Simulation summary

Crystal & Symmetry & Case & Theory & Result & expt. \\
\hline
Pt2Mo-type VNi₂ & Immm & - & DFT (LDA) & DOS within ~0.4 eV of E_F 0.875 states/eV per atom & - \\
ordered W₀.₅Mo₀.₅Se₂ & P6̄m2 & Al dopant on a Mo site, 1 in 4 & DFT (PBE) & calculated largest spacing between adjacent energy levels near the Fermi level 0.624 eV; calculated gap between the highest occupied and lowest unoccupied levels 0.000 eV & W0.5Mo0.5Se2 (monolayer, P63/mmc): optical gap 1.57 eV (monolayer, 300 K, photoluminescence) \\
ordered Hf₀.₇₅Zr₀.₂₅N & Pmmm & neutral C at an interstitial site, 32-atom cell & DFT (PBEsol) & DOS within ~0.4 eV of E_F 0.276 states/eV per atom & - \\
(101̄0)-oriented Pb₃STe₂ surface & P3̄m1 & 15.6 Å film & HSE03 & calculated electronic band gap 0.86 eV & - \\